We ran GGA-PBEsol on CsZnAs (P6₃/mmc) and found that its Debye temperature (elastic) is 224.1 K.
We ran r²SCAN on Ca₃Ag₂ (P3̄m1) and found that its D(E) averaged from about 0.2 eV below to about 0.2 eV above E_F is 0.844 states/eV per atom, its Drude plasma energy ħω_p averaged over directions is 3.914 eV, its intraband plasma energy for polarisation parallel to the basal plane is 3.804 eV, its Drude plasma energy ħω_p along the c axis is 4.124 eV, its direction-averaged ρλ is 16.52 10⁻¹⁶ Ω m² and its ρλ figure of merit for basal-plane transport is 16.88 10⁻¹⁶ Ω m².
We ran MACE-MPA-0 (machine-learned potential) on Cu₂Si (R3̄m) and found that its mean atomic volume is 13.3 Å^3/atom.
We ran HSE on lanthanum scandate (LaScO₃) (R3̄) (in the unit cell of LaYO₃) and found that its computed direct band gap is 5.538 eV. Experiment gives unstrained LaScO3 (Pnma) a band gap of 6.0 eV (onset of optical conductivity).